Simulation summary

* Sc2Se2Te [Immm]: DFT (r2SCAN) computed band gap Eg 1.00 eV
* ReMo2SSe5 [Cm], 2D form, 2 layers: HISS computed band gap Eg 0.00 eV
* GaInTe3 [Cmc21]: BEEF-vdW computed band gap Eg 0.37 eV
* NiTeS [P3m1], sheet, 4 layers: rVV10 computed band gap Eg 0.00 eV
* Tl2ReCl2Br4 [C2/m], (001) surface, 5.9 Å film: DFT (PBEsol) (remark: not the ground state) computed band gap Eg 0.62 eV
* La6PS5 [C2/m]: hybrid DFT (HSE06) computed band gap Eg 0.00 eV
* SrO3 [Aea2], (100)-oriented surface, 17.6 Å film: DFT (PBEsol) computed band gap Eg 2.21 eV
* GaZnSc2, (110)-oriented slab, about 9 Å thick: hybrid DFT (HSE06) computed band gap Eg 0.00 eV
* TaMn [Pm-3m], (110) surface, 10.7 Å film: HISS computed band gap Eg 0.00 eV
* VS [Pnma], (110) surface, 8.3 Å film: vdW-DF-cx computed band gap Eg 0.00 eV
* Mg6Te5Se [C2/m]: HSE12 computed band gap Eg 1.42 eV
* ordered Cd0.75Zn0.25Te0.25Se0.75 [Cm]: hybrid DFT (HSE06) computed band gap Eg 1.66 eV
* PtTe2 [P63mc], sheet, 3 layers: rev-vdW-DF2 computed band gap Eg 0.00 eV; vs expt.: PtTe2 (layered 1T, P-3m1): band gap = 0.5 eV (monolayer, scanning tunneling spectroscopy)
* TlSe-type InTlTe2, (101)-oriented surface, 10.8 Å film: DFT-LDA computed band gap Eg 0.48 eV; vs expt.: bulk InTlTe2 (I4/mcm): band gap = 0.86 eV (indirect)
* V3PO7 [R3m]: hybrid DFT (HSE06) computed band gap Eg 2.78 eV
* CrMnSe4 [P2/m], sheet, 2 layers: HISS computed band gap Eg 0.00 eV
* RuY2Ca [P4/mmm]: HISS computed band gap Eg 0.00 eV
* W8Ti [I4/mmm], (110)-oriented surface, 6.7 Å film: DFT (r2SCAN) computed band gap Eg 0.00 eV
* SnAgAu4, (010)-oriented slab, about 13 Å thick (on the ordered crystal's own axes), with Pd for the outermost Au: hybrid DFT (HSE06) computed band gap Eg 0.00 eV
* Au2In3, (0001) film, about 13 Å thick, with Sn for the outermost In: hybrid DFT (HSE06) computed band gap Eg 0.00 eV
* TlFeBr3 [Pnma]: HISS (remark: doubtful) computed band gap Eg 3.11 eV
* RhRuZrHf [F-43m]: optB88-vdW computed band gap Eg 0.00 eV
* monazite-type PbSeO4, (001)-oriented surface, 3.5 Å film: hybrid DFT (HSE06) computed band gap Eg 5.30 eV; vs expt.: bulk PbSeO4 (P21/c): band gap = 4.3 eV (powder, diffuse reflectance)
* filled beta-Mn-type Pd2Mo3N, (001)-oriented surface, 10.2 Å film: DFT (PBEsol) computed band gap Eg 0.00 eV